When scandium sulfide (Sc₂S₃) (space group C2/m) is calculated with DFT (PBEsol), the formation energy per atom is -1.93 eV/atom. When Sc2S3 (Fddd) is measured, the formation enthalpy is -1171.5 kJ/mol (298 K).

When magnesium cadmium telluride (Mg₂Cd₃Te₅) (space group I4̄m2) (+2.4% uniaxial strain along [100], other dimensions held) is calculated with r2SCAN meta-GGA, the low-frequency dielectric constant is 9.5.

We ran DFT (PBEsol) on tetragonal BiOBr (space group P4/nmm) and found that its calculated band gap E_g is 2.03 eV. In the lab, BiOBr (P4/nmm) shows a band gap of 2.83 eV (powder, diffuse reflectance).

We ran DFT (PBEsol) on zirconium silicide (ZrSi) (space group Pm3̄m) and found that its DOS within ~0.2 eV of E_F is 1.385 states/eV per atom, its average Fermi velocity is 3.202 10⁵ m/s and its total-energy difference E − E_Cmcm is 597.2 meV/atom.